Formula & Space group & Case & Method & Result & experiment \\
\hline
FeB-type titanium monosilicide & Pnma, No. 62 & under biaxial strain of +3.6% in the (001) plane & DFT-r2SCAN & lattice constant a 6.744 Å; b 3.764 Å; c lattice constant 4.902 Å; crystallographic density D$_{x}$ 4.054 g/cm³; mean NN distance 2.500 Å; shortest Ti nearest-neighbour distance 2.565 Å & TiSi (Pnma): a = 6.55, b = 3.64, c = 4.99 Å (published cell of synthetic TiSi, on the paper's own axes); unstrained TiSi (Pnma): density = 4.21 g/cm³ (X-ray) \\
VTaTi$_{2}$ZrN$_{5}$ & Imm2, No. 44 & -3% [001] uniaxial strain & DFT-PBE & lattice constant a 3.117 Å; b 4.368 Å; c lattice constant 14.88 Å; crystallographic density D$_{x}$ 8.014 g/cm³; mean NN distance 2.130 Å; shortest Ta nearest-neighbour distance 2.142 Å & - \\
ZnSiO$_{3}$ (zinc metasilicate) & R32, No. 155 & -2% [0001] uniaxial strain & DFT-PBEsol & lattice constant a 4.937 Å; c lattice constant 12.52 Å; crystallographic density D$_{x}$ 5.334 g/cm³; mean NN distance 1.832 Å; shortest Si nearest-neighbour distance 1.784 Å; distance from silicon to the furthest atom in its first coordination sphere 1.838 Å & unstrained ZnSiO3 (ilmenite, R-3): density = 5.253 g/cm³ (X-ray density, powder X-ray diffraction) \\
MoZrSe4 & P-6m2 & +1% biaxial strain in the (0001) plane & rev-vdW-DF2 & lattice constant a 3.525 Å; c lattice constant 12.88 Å; crystallographic density D$_{x}$ 6.030 g/cm³; mean NN distance 2.634 Å; shortest Se nearest-neighbour distance 2.592 Å; distance from selenium to the furthest atom in its first coordination sphere 2.676 Å & - \\
FeCl$_{3}$ (iron trichloride) & Pm$\bar{3}$m, No. 221 & at a pressure of 6 GPa & DFT-PBEsol & lattice constant a 4.539 Å; crystallographic density D$_{x}$ 2.881 g/cm³; mean NN distance 2.269 Å; shortest Cl nearest-neighbour distance 2.269 Å; distance from chlorine to the furthest atom in its first coordination sphere 2.269 Å; ΔV/V$_{0}$ -9.035 % & FeCl3 (hexagonal, R-3) at ambient pressure: density = 2.9 g/cm³ (298 K) \\
Fe$_{3}$Ag$_{2}$Na$_{4}$O$_{6}$ & C2/c, No. 15 & - & PBE+U & lattice constant a 11.98 Å; b 12.99 Å; c lattice constant 5.984 Å; interaxial angle β in the conventional cell 116.2 ° & - \\
SnSiGe$_{2}$ & R3m, No. 160 & under biaxial strain of -2% in the (0001) plane & DFT-PBEsol & lattice constant a 4.035 Å; c lattice constant 40.87 Å; crystallographic density D$_{x}$ 5.049 g/cm³; mean NN distance 2.461 Å; shortest Si nearest-neighbour distance 2.383 Å; distance from silicon to the furthest atom in its first coordination sphere 2.447 Å & - \\
B2 caesium auride & - & at a pressure of 2 GPa & DFT-r2SCAN & lattice constant a 4.129 Å; crystallographic density D$_{x}$ 7.780 g/cm³; mean NN distance 3.576 Å; shortest Au nearest-neighbour distance 3.576 Å; distance from gold to the furthest atom in its first coordination sphere 3.576 Å; ΔV/V$_{0}$ -10.26 % & CsAu (CsCl type, Pm-3m) at ambient pressure: a = 4.263 Å, density = 7.065 g/cm³ \\
open-framework elemental silicon (Si24) & - & - & DFT-PBE & lattice constant a 3.852 Å; b 10.75 Å; c lattice constant 12.74 Å; crystallographic density D$_{x}$ 2.122 g/cm³; mean NN distance 2.353 Å; shortest interatomic distance involving Si 2.348 Å & a = 3.818, b = 10.692, c = 12.637 Å (powder X-ray diffraction, on the paper's own axes), density = 2.163 g/cm³ (Si24) \\
InHF$_{2}$ & P4/mmm, No. 123 & under biaxial strain of +1.5% in the (001) plane & DFT-PBE & lattice constant a 4.318 Å; c lattice constant 3.698 Å; crystallographic density D$_{x}$ 3.705 g/cm³; mean NN distance 2.004 Å; shortest F nearest-neighbour distance 2.159 Å; distance from fluorine to the furthest atom in its first coordination sphere 2.159 Å & - \\
CoNiGeSi & P21 & - & DFT-PBE & lattice constant a 4.565 Å; b 4.589 Å; c lattice constant 4.585 Å; crystallographic density D$_{x}$ 7.552 g/cm³; mean NN distance 2.357 Å; interaxial angle β in the conventional cell 90.89 ° & - \\
HfPbLa$_{2}$O$_{6}$ & R$\bar{3}$, No. 148 & - & DFT-r2SCAN & lattice constant a 6.179 Å; c lattice constant 14.68 Å; crystallographic density D$_{x}$ 7.793 g/cm³; mean NN distance 2.188 Å; shortest O nearest-neighbour distance 2.091 Å; distance from oxygen to the furthest atom in its first coordination sphere 2.091 Å & - \\